DFT results

Crystal, Space group, System, Functional, Remark, Net magnetic moment [μB/atom], observed
cubic AgNiP, "F-43m, no. 216", constrained to the CuNiP lattice, HSE06, -, 0.03, -
NaNiO2, P21/c, +1.5% shear strain between [100] and [010], PBEsol+SOC, -, 0.25, -
rhombohedral Ba2LaO6Ru, "R-3, no. 148", -, mBJ, not the ground state, 0.30, -
HfCo2Ga, Fm-3m, -3% uniaxial strain along [111], AM05, -, 0.23, unstrained HfCo2Ga (Fm-3m): saturation moment per atom 0.15 μB
tetragonal MnRuZn4, "P4/mmm, no. 123", -, LDA, -, 0.41, -
rhombohedral CrRbS2, "R3m, no. 160", (10-10)-plane biaxial strain: -1%, MS-PBEl, -, 0.75, -
tetragonal CInLaTi2, "P4/mmm, no. 123", -, LDA, -, 0.09, -
tetragonal Fe2MnNi, "I4/mmm, no. 139", -, HSE12s, -, 2.87, -